Simulation summary

Formula; Space group; Case; Method; Remark; Calculated Eg [eV]; expt.
BAs; P6_3/mmc; -; WC; -; 0.00; BAs (zincblende, F-43m): band gap 1.82 eV
Rb2CrF4; I4/mmm; -; DFT-HSE06; doubtful; 1.84; -
orthorhombic Ba2SiO4; Pnma; -; DFT (LDA); -; 4.72; -
LaRu2Si2N; I4/mmm; +1.5% uniaxial strain along [110]; HSE12s; -; 0.00; -
SrPdAuAg; I-4m2; on the lattice of CaPdAuAg; DFT-HSE06; -; 0.00; -
Ta2TiWC3; R3m; -; DFT-HSE06; -; 0.00; -
Ni2PdZn3; P4/mmm; -; PBEsol+DMFT; -; 0.00; -
Y4PNS2; P2/m; -; HISS; -; 0.00; -
Cs2SiH6; Fm-3m; -; DFT-r2SCAN; -; 2.84; -
HgS; Pmmn; on the lattice of HgSe; r2SCAN0; -; 1.48; unstrained HgS (trigonal): band gap 2.0 eV (approximate value)
HfTaN; Pmn21; on the lattice of HfZrN; DFT-HSE06; -; 0.00; -
Cs4Sr4AsPBi2; I4mm; -; optB88-vdW; -; 0.87; -
CdSnAsSb; R3m; +4.5% uniaxial strain along [0001]; DFT-PBEsol; -; 0.00; -
antifluorite Na2Se; -; -; PBEsol+D3(BJ); -; 2.01; -
GeSi2; P-3m1; -0.5% biaxial strain in the (0001) plane; GW (G0W0 from HSE06); -; 1.23; -
CdZnS2; Pmn2_1; on the lattice of CdZnSe2; SCAN+rVV10; -; 1.44; -
chalcopyrite LiAlTe2; -; -; DFT-PBEsol; -; 2.25; -
chalcopyrite MgSiAs2; -; -; DFT-PBEsol; -; 1.06; band gap 1.83 eV
CaRu2SiGe; I4mm; -; LAK; -; 0.00; -
In3GaP4; Amm2; -; DFT-HSE06; -; 1.42; In0.75Ga0.25P (P63mc): band gap 1.6 eV (nanostructure, 10 K, photoluminescence assigned to band-to-band emission)
Mg3ZnO4; P3m1; -; DFT-PBEsol; -; 2.07; -
antifluorite Na2S; Fm-3m; -; GW (G0W0 from PBE); -; 4.31; -
MgWRh2; P4/mmm; -; optB86b-vdW; -; 0.00; -
InGaAl2Sb4; Cm; -; DFT-PBEsol; -; 0.35; -